Crystal	Space group	Case	Functional	Remark	Result	experiment
chalcopyrite CuAlSe₂	-	+2.25% uniaxial strain along [110]	GGA-PBEsol	-	calculated energy gap 0.88 eV	unstrained CuAlSe2 (I-42d): band gap = 2.74 eV (single crystal, 77 K, photoreflectance A exciton)
In₂C₃N₆	C2/m	-	GGA-PBEsol	-	cell volume per atom 11.5 Å3/atom	-
Sc₂AgIn intermetallic	P4/mmm	at 1 GPa	r2SCAN-L	-	mean density of states in a window of roughly ±0.2 eV centred on EF 0.851 states/eV per atom; avg. Fermi velocity vF 2.998 10⁵ m/s	-
BaZn	Cmcm	-	r²SCAN	-	cell volume per atom 34.9 Å3/atom	-
Hf₃V₂CN₄	P3m1	on the lattice of Nb3V2CN4	HSE06	doubtful	largest single-site spin moment (m_max) 0.648 μ_B	-
ScAu₄Sn intermetallic	P6/mmm	-	optB88-vdW	doubtful: it includes the strain energy of another functional's geometry	formation energy from the elements -0.35 eV atom⁻¹	-
aluminum selenide Al₂Se₅	I4/m	+1% uniaxial strain along [100]	r²SCAN	-	total (electronic + ionic) dielectric constant 23.7	-
MgMnNi₄Au₂N₂	I4/mmm	-3% biaxial strain in the (100) plane, other dimensions held	r²SCAN	not the ground state; without LO-TO splitting	highest optical phonon frequency at Γ 723 1/cm	-
cesium yttrium cadmium iodide CsYCdI₆	P312	-	r²SCAN	-	average electron effective mass 0.80 m_0	-
potassium cadmium oxide K₆Cd₃O	C2/m	-	rev-vdW-DF2	doubtful: it includes the strain energy of another functional's geometry	formation energy from the elements -0.38 eV atom⁻¹	-
CsHg₄P₂As	P4/mmm	-	SG4	-	bulk modulus B0 26 GPa	-
ordered Sn₀.₃Ge₀.₁Si₀.₆	R3m	-	GGA-PBEsol	-	cell volume per atom 24.3 Å3/atom	-
lithium lutetium silver phosphide LiLuAg₂P₂	P3̄m1	on the lattice of LiLaAg2P2	HSE06	-	calculated minimum direct band gap 0.924 eV	-
SiP	R3̄m	-	evGW0@PBEsol	-	calculated minimum direct band gap 2.719 eV	SiP (Cmc21): band gap = 1.71 eV
Ag5Pd	P-62m	-	SG4	-	cell volume per atom 16.3 Å3/atom	-
F	Cmce	at 2 GPa	r2SCAN+D3(BJ)	-	cell volume per atom 11.9 Å3/atom	-
LiNbRhGa	F-43m	-	GGA-PBEsol	-	formation energy from the elements -0.53 eV atom⁻¹	-
gallium aluminum phosphide GaAl₂P₃	Imm2	+1% uniaxial strain along [100]	PET-OMat-S+D3(BJ) (machine-learned potential)	-	cell volume per atom 20.3 Å3/atom	-
Cs₄Cu₃Ag intermetallic	Pmm2	+2% biaxial strain in the (001) plane	BEEF-vdW	-	wavenumber of the lowest-lying optical phonon at the Brillouin zone centre (negative if imaginary) 19.51 1/cm	-
PbGe₈Si₃	P3m1	+0.75% shear strain between [1-100] and [11-20]	LAK	-	calculated energy gap 0.00 eV	-
CdHgMn2Te4	P3m1	on the lattice of CdHgZn2Te4	PBEsol+SOC	-	net magnetic moment μ 1.24 Bohr magnetons per atom	-
Sr2BiTaO6	R-3	-	optB88-vdW	doubtful	average electron effective mass 0.53 m_0	-
2H-WS2	P63/mmc	-	rev-vdW-DF2	without LO-TO splitting	highest optical phonon frequency at Γ 430 1/cm	highest zone-centre phonon = 438.3 cm⁻¹ (powder, 300 K, infrared reflectance)
scandium hafnium indium carbide Sc₂HfInC	P4/mmm	-	HSE06	without LO-TO splitting	highest optical phonon frequency at Γ 554 1/cm	-